| Formula | Symmetry | Case | Functional | Remark | Result | expt. |
|---|---|---|---|---|---|---|
| H₂NiSO₅ | C2/c | - | DFT-HSE06 | - | largest single-site spin moment (m_max) 1.770 Bohr magnetons | - |
| LiCoF4 | P21/c | (010) surface, 7.2 Å film | PBE+U | not the ground state | largest single-site spin moment (m_max) 3.262 Bohr magnetons | - |
| In₆Al₁₂CN₁₇ | Cm | - | DFT-HSE06 | - | largest single-site spin moment (m_max) 0.352 Bohr magnetons | - |
| CdNiCl₄ | C2/m | 2D sheet, 2 layers | DFT (LDA) | - | largest single-site spin moment (m_max) 1.381 Bohr magnetons | - |
| CoCrS2Br2 | Pmm2 | sheet, 2 layers | DFT (LDA) | - | largest single-site spin moment (m_max) 2.702 Bohr magnetons | - |
| CrF₃ | R3̄c | - | vdW-DF-C09 | - | largest single-site spin moment (m_max) 2.768 Bohr magnetons | ordered moment 3 μB (for Cr, 4.2 K) |
| HfGeTe₄ | Cmc2₁ | neutral native germanium interstitial, 36-atom cell | DFT-HSE06 | - | largest single-site spin moment (m_max) 0.160 Bohr magnetons | - |
| GaSe | - | neutral gallium antisite on the selenium site in a sheet, 36-atom cell | DFT-PBE | - | largest single-site spin moment (m_max) 0.119 Bohr magnetons | - |
| Cu2FeGeS4 | I-42m | - | DFT-HSE06 | not the ground state | largest single-site spin moment (m_max) 3.369 Bohr magnetons | ordered moment 3.5 μB (for Fe, 4.2 K, powder neutron diffraction) |
| ordered KCl₀.₇₅Br₀.₂₅ | R3̄m | tellurium-on-bromine substitution, 1 in 4 | DFT-PBEsol | doubtful | largest single-site spin moment (m_max) 0.600 Bohr magnetons | - |
| ordered TiCl₁.₅Br₁.₅ | R3 | 2D sheet, 2 layers | DFT-HSE06 | - | largest single-site spin moment (m_max) 0.824 Bohr magnetons | - |
| FeCoO₄ | P2/m | 2D sheet, 2 layers | DFT-HSE06 | - | largest single-site spin moment (m_max) 2.892 Bohr magnetons | - |
| ordered Mg₀.₇₅Zn₀.₂₅O | Pm3̄m | neutral vacant magnesium site, 32-atom cell | PBE+D3(BJ)+U | - | largest single-site spin moment (m_max) 0.131 Bohr magnetons | - |
| MnS | Cmc2₁ | - | LDA+U | - | largest single-site spin moment (m_max) 4.392 Bohr magnetons | MnS (α, Fm-3m): ordered moment 5 μB (for Mn, low temperature, neutron diffraction) |
| Ni₂SiO₄ spinel | - | - | DFT (LDA) | doubtful | largest single-site spin moment (m_max) 1.526 Bohr magnetons | Ni2SiO4 (Pnma): ordered moment 2.08 μB (for Ni, the larger of two sites' moments, at 2 K, by neutron diffraction, on a powder) |
| HfSSe | - | neutral vacant selenium site (site 1 of 3) in a sheet, 27-atom cell | DFT (LDA) | - | largest single-site spin moment (m_max) 0.000 Bohr magnetons | - |
| (010) double perovskite LiLa₂RuO₆ surface | - | 8.7 Å film | DFT-PBE | not the ground state | largest single-site spin moment (m_max) 1.472 Bohr magnetons | - |
| CrTaO₄ | Cmmm | - | DFT-PBE | - | largest single-site spin moment (m_max) 2.391 Bohr magnetons; VRH shear modulus G 102.2 GPa; E_VRH 264.6 GPa; Poisson's ratio from the Hill-averaged bulk and shear moduli 0.295; longitudinal sound speed in the polycrystalline material 6.878 km s⁻¹; v_t (polycrystal) 3.710 km s⁻¹ | CrTaO4 (alloy, P42/mnm): shear modulus 107 GPa, Young's modulus 268 GPa |
| CoCO₃ | R3̄c | - | vdW-DF-C09 | - | largest single-site spin moment (m_max) 2.544 Bohr magnetons | - |
| MoVS4 | P-3m1 | - | DFT-HSE06 | - | largest single-site spin moment (m_max) 0.986 Bohr magnetons | - |
| Sc₄AlInN₆ | C2 | carbon-on-nitrogen substitution (site 1 of 3), 1 in 24 | DFT-r2SCAN | - | largest single-site spin moment (m_max) 0.291 Bohr magnetons | - |
| LiCuBr₂ | Pmn2₁ | cadmium-on-copper substitution, 25% Cd | DFT-r2SCAN | - | largest single-site spin moment (m_max) 0.217 Bohr magnetons | - |
| BiI3-type FeCl₃ | - | - | rVV10 | not the ground state | largest single-site spin moment (m_max) 3.813 Bohr magnetons | ordered moment 4.3 μB (for Fe, 4.2 K) |
| (110) Rb₂NaCoF₆ surface | Fm3̄m | 6.1 Å film | DFT-PBE | - | largest single-site spin moment (m_max) 3.093 Bohr magnetons | - |